Task: estimate the DFT (PBEsol) result for Hf2GeSiO8 (space group I-4m2).
Answer: a 6.633 Å, unit-cell parameter c 6.105 Å, mass per unit volume 7.242 g/cm^3, average nearest-neighbor distance 1.761 Å, minimum distance from Hf to its nearest neighbors 2.088 Å and longest Hf–X distance (X = first-shell neighbor) 2.301 Å

In experiments on unstrained CrNiAs (P-62m), a = 6.113, c = 3.659 Å (298 K, powder X-ray diffraction).
Q: What does DFT (PBE) give for CrNiAs (space group P-62m) (-2.4% biaxial strain in the (0001) plane)?
A: The a is 6.066 Å, the unit-cell parameter c is 3.708 Å, the mass per unit volume is 7.825 g/cm^3, the average nearest-neighbor distance is 2.382 Å, the minimum distance from Cr to its nearest neighbors is 2.489 Å and the longest Cr–X distance (X = first-shell neighbor) is 2.857 Å.

Task: estimate the DFT (PBEsol) result for Ta₃Nb₃AsP₅ (space group Cm) (uniaxially strained by -2.4% along [001]).
Answer: a 11.87 Å, b 3.369 Å, unit-cell parameter c 9.761 Å, mass per unit volume 9.300 g/cm^3, average nearest-neighbor distance 2.508 Å and minimum distance from Nb to its nearest neighbors 2.485 Å

Q: What does DFT (PBEsol) give for ZrGe3Si2N8 (space group C2) (-1.5% biaxial strain in the (001) plane)?
A: The a is 9.520 Å, the b is 6.587 Å, the unit-cell parameter c is 6.589 Å, the mass per unit volume is 5.160 g/cm^3, the average nearest-neighbor distance is 1.774 Å and the minimum distance from Zr to its nearest neighbors is 2.017 Å.

Experimentally, PbTiO3 (I4/m) has a = 12.385, c = 3.82 Å (293 K, diffraction). Experimentally, PbTiO3 (P4mm) has a density of 7.9 g/cm³ (single crystal).
Q: What does DFT (PBE) give for PX-phase PbTiO₃?
A: The a is 12.68 Å, the unit-cell parameter c is 3.798 Å, the mass per unit volume is 6.591 g/cm^3, the average nearest-neighbor distance is 1.931 Å, the minimum distance from O to its nearest neighbors is 1.782 Å and the longest O–X distance (X = first-shell neighbor) is 1.965 Å.

Task: estimate the DFT (PBE) result for GaAl₂SbAs₂ (space group I4̄m2) (at p = 6 GPa).
Answer: a 4.061 Å, unit-cell parameter c 17.22 Å, mass per unit volume 4.623 g/cm^3, average nearest-neighbor distance 2.462 Å, minimum distance from Sb to its nearest neighbors 2.579 Å and longest Sb–X distance (X = first-shell neighbor) 2.579 Å

Q: What does DFT (PBE) give for CrFeB₂ (space group I4₁md)?
A: The a is 2.930 Å, the unit-cell parameter c is 15.36 Å, the mass per unit volume is 6.524 g/cm^3, the average nearest-neighbor distance is 1.973 Å, the minimum distance from Fe to its nearest neighbors is 2.148 Å and the longest Fe–X distance (X = first-shell neighbor) is 2.226 Å.

When MnTe2 (Pa-3) is measured, a = 6.954 Å (pyrite) and the density is 6.15 g/cm³ (from lattice constant).
Task: estimate the DFT (PBE) result for MnTe₂ (space group Pa3̄).
Answer: a 6.653 Å, mass per unit volume 6.996 g/cm^3, average nearest-neighbor distance 2.739 Å, minimum distance from Te to its nearest neighbors 2.739 Å and longest Te–X distance (X = first-shell neighbor) 2.739 Å